Zn2CuAl (space group Cmmm); r²SCAN; formation energy from the elements: -0.01 eV per atom
TaZn<sub>2</sub>Sb (space group #119); MACE-MPA-0 (machine-learned potential); V/N: 16.9 Å³/atom
AgHg<sub>2</sub>GaSe<sub>4</sub> (space group #121); HSE; m<sub>e</sub>*: 0.05 m0
4H-SnS<sub>2</sub>, biaxially strained by +3% in the (0001) plane; evGW0@r²SCAN; computed lowest direct bandgap: 2.342 eV [lab value: unstrained SnS2 (P-3m1): smallest direct gap = 2.88 eV (optical measurement)]
TeSeO<sub>6</sub> (space group #148), uniaxial [0001] strain of +2.4%, laterally clamped; N12-SX; computed band gap: 2.34 eV
Ga<sub>3</sub>AlN<sub>2</sub>P<sub>2</sub> (space group #35); GGA-PBEsol; bulk modulus B<sub>0</sub>: 120 GPa
Sr<sub>2</sub>InO<sub>3</sub>H (space group #107); DFT-LDA; directionally averaged hole effective mass (harmonic mean): 0.694 m0
AlB4N5 (space group Imm2); GFN1-xTB (tight binding); polycrystalline transverse sound velocity: 8.102 km s⁻¹; elastic Debye temperature θ<sub>D</sub>: 1400 K